compound; space group; system; theory; remark; result; experiment
Hf3Ti2S5Se5; Cm; -3% biaxial strain in the (010) plane; HISS; -; calculated minimum vertical band gap 0.915 eV; -
Lu8Fe2InGa5; I4/mmm; -; PET-OMat-S (machine-learned potential); -; "G_Hill 37.87 GPa; VRH-averaged elastic modulus E 96.60 GPa; second-order elastic constant C11 129.3 GPa; second-order elastic constant C12 35.91 GPa; second-order elastic constant C13 55.52 GPa; second-order elastic constant C33 94.92 GPa"; -
V5CuC2; Immm, no. 71; -; BEEF-vdW; -; heat of formation -0.28 eV atom⁻¹; -
Ba3SnO5; P-43m; -; MACE-MPA-0 (machine-learned potential); -; heat of formation -2.43 eV atom⁻¹; -
CoPt5; P4/mmm, no. 123; -; PBEsol; -; "lattice parameter along the a axis 2.728 Å; c 11.56 Å; density ρ 19.98 g/cm3; average nearest-neighbor distance ⟨dNN⟩ 2.664 Å"; -
CsHgNO3Cl2; P63/mmc, no. 194; +0.5% biaxial strain parallel to (10-10); PBEsol; -; electron effective mass 1.01 m0; -
Zn3CdS2Se2; R-3m, no. 166; -; PBEsol; -; heat of formation -0.47 eV atom⁻¹; -
Co2Pt4AuPd; P4mm; -; PBEsol+DMFT; -; "largest screened d-shell local moment in the paramagnetic phase 1.454 μB; maximum instantaneous local moment of a d shell 1.869 μB; ratio of the quasiparticle effective mass to the band mass 2.606"; -
Pd3Hf; Pm-3m, no. 221; -; HSE06; -; DOS within ~0.2 eV of EF 0.127 states/eV per atom; -
CaAl2Te4; P-42m, no. 111; -; HSE06; -; bulk modulus B 28 GPa; -
Lu5Ru4In; P4/mmm, no. 123; -; r2SCAN; -; volume per atom 19.5 Å3/atom; -
HfTiGe; P-62m; +2% uniaxial strain along [11-20], other dimensions held; r2SCAN; -; "average nearest-neighbor distance ⟨dNN⟩ 2.686 Å; shortest Ti nearest-neighbour distance 2.562 Å; longest Ti–neighbour distance in the first coordination sphere 2.734 Å"; -
c-hafnium(IV) nitride; -; uniaxial [111] strain of +1.2%; HSE06; -; "calculated minimum vertical band gap 1.951 eV; reciprocal of the direction-averaged inverse hole effective mass 0.489 m0; energy relative to the unstrained structure 1.408 meV per atom; uniaxial normal stress (compression negative) 3.436 GPa"; unstrained Hf3N4 (cubic (c-Hf3N4), I-43d): band gap 1.8 eV
tetragonal TlSe; I4/mcm; -; r2SCAN; -; volume per atom 29.4 Å3/atom; volume 28.02 Å³/atom (diffraction)
NiCu7; I4/mmm, no. 139; -; optB86b-vdW; -; heat of formation 0.00 eV atom⁻¹; -
CaMgPd2Si2; P-3m1, no. 164; uniaxial [11-20] strain of -0.5%; PET-OMAD-S (machine-learned potential); -; "energy relative to the unstrained structure 0.249 meV per atom; uniaxial normal stress (compression negative) -0.862 GPa"; -
HfZr3Se12; Cm; +3% uniaxial strain along [010], other dimensions held; HSE06+D3; -; "average nearest-neighbor distance ⟨dNN⟩ 2.532 Å; shortest Se nearest-neighbour distance 2.328 Å; longest Se–neighbour distance in the first coordination sphere 2.882 Å"; -
CdMn3Se2Te2; R3m; at 1.5 GPa; HSE06; not the ground state; maximum spin magnetic moment on a single atom 4.650 μB; -
Co2Ag2CuRh; C2/m; -; PBEsol; -; lowest zone-centre optic mode frequency (negative when imaginary) 24.19 cm⁻¹; -
Rb2SnCl4; C2/m, no. 12; -; r2SCAN; -; volume per atom 31.7 Å3/atom; -
Zr2N2Te; Immm, no. 71; -; PET-OMAD-S (machine-learned potential); -; bulk modulus B 108 GPa; -
Ca3Ga4Pb2; C2/m, no. 12; -; PET-OMat-S (machine-learned potential); -; bulk modulus B 38 GPa; -
scandium niobate (ScNbO4); Cmmm, no. 65; uniaxial [100] strain of -0.8%; evGW0@r²SCAN; -; calculated bandgap 3.91 eV; unstrained ScNbO4 (monoclinic wolframite-type, P2/c): band gap 4.8 eV (powder, UV-vis diffuse reflectance)
V5Si; Cmmm, no. 65; -1% biaxial strain parallel to (001); PBEsol; -; volume per atom 12.7 Å3/atom; -